Calculations on the (010) face of BaAc4NiS4 (Cmcm) (spin polarisation off) with DFT (PBEsol) yield a workfunction of 1.54 eV. Calculations on SiTeO5 (C2/c) with r2SCAN meta-GGA yield a modulus of rigidity (G) of 58 GPa and a modulus of elasticity of 147 GPa. Calculations on Th5N6H2 (R-3m) with r2SCAN meta-GGA yield a formation energy of -1.65 eV per atom. With r2SCAN meta-GGA, we obtain for CsThIr4Ge4 (P4/nmm) a formation energy of -0.61 eV per atom. Calculations on MgZn2Te3O12 (P4/m) with DFT (PBEsol) yield a ρ_calc of 4.81 g/cm^3 and an energy above the convex hull of competing phases of 65 meV per atom. With r2SCAN+rVV10, we obtain for Co2Th3N5 (Immm) a largest atom-resolved magnetic moment of 0.84 μB, a Js of 0.00 T, an absolute DOS spin polarization at EF of 0.00 % and an energetic preference for ferromagnetism over the lowest-lying alternative ordering of -10 meV per magnetic atom. Calculations on TiNb3Re2B4 (Pmm2) with r2SCAN meta-GGA yield a modulus of rigidity (G) of 136 GPa and a modulus of elasticity of 350 GPa. Calculations on Ta2NbBi (P4/nmm) with r2SCAN meta-GGA yield a ρ_calc of 12.78 g/cm^3, an energy above the convex hull of competing phases of 18 meV per atom, a cohesion energy of 6.17 eV per atom and a total DOS at the Fermi energy of 0.80 per eV per atom. Calculations on ordered Mg0.75Zn1.25PtO4 (P2/m) (start: r²SCAN) with G₀W₀@r2SCAN yield a minimum direct band gap Eg (G0W0 on r2SCAN) of 3.02 eV and an Eg,dir − Eg (G0W0 on r2SCAN) of 0.02 eV. Calculations on Pd3Pb3Bi4 (Cmcm) with r2SCAN+rVV10 yield a formation energy of -0.18 eV per atom. With DFT (PBEsol), we obtain for the (211) face of CaRhGe3 (Pm-3n) a workfunction of 3.95 eV. With r2SCAN+rVV10, we obtain for the (11-26) surface of NaInTe2 (R-3m) a specific surface energy of 0.38 J/m2. With HSE06 hybrid DFT, we obtain for Os2GaAl3 (Amm2) a HSE06 bulk modulus of 209 GPa, a shear modulus (HSE06) of 159 GPa and an E (HSE06) of 380 GPa. With r2SCAN meta-GGA, we obtain for Ti4WSi5As5 (P4/n) a ρ_calc of 6.35 g/cm^3, an energy above the convex hull of competing phases of 58 meV per atom, a cohesion energy of 4.88 eV per atom and a total DOS at the Fermi energy of 0.28 per eV per atom. Calculations on Ta8Mo4AsSe23 (Cm) with r2SCAN+rVV10 (remark: the magnetic order is undecided) yield a net magnetic moment μ of 0.03 μ_B/atom. Calculations on Tl2SrO2 (R-3m) with rev-vdW-DF2 yield an atomic volume of 21.0 A^3/atom. Measurements on MgMoO4 (C2/m) find a band gap of 4.97 eV (single crystal, optical absorption edge). With HSE06 hybrid DFT, we obtain for beta-magnesium molybdate a theoretical E_gap of 5.20 eV. Measurements on Sb2Se3 (orthorhombic, Pnma) find a formation enthalpy of -127.6 kJ/mol (298 K). Calculations on antimony triselenide (Sb2Se3) (P21/c) with r2SCAN+rVV10 yield a formation energy of -0.26 eV per atom. With HSE06+D3, we obtain for B3AsP2 (Imm2) a theoretical E_gap of 1.79 eV. Calculations on ThPaCN (P4/mmm) with r2SCAN meta-GGA yield a formation energy of -1.13 eV per atom. With RPBE, we obtain for the (010) face of Er3Rh2Ge3 (Cmcm) a RPBE ΔE_ads(*N) of -0.38 eV. Calculations on the (01-14) face of NaTh2S3 (P-3m1) with r2SCAN meta-GGA yield a workfunction of 2.33 eV. With HSE06 hybrid DFT, we obtain for β-hafnium nitride bromide a theoretical Eg (direct) of 3.47 eV. Calculations on K12Hg2AsTe5 (R-3m) with DD-r2SCANH with spin-orbit coupling yield a theoretical E_gap of 2.54 eV.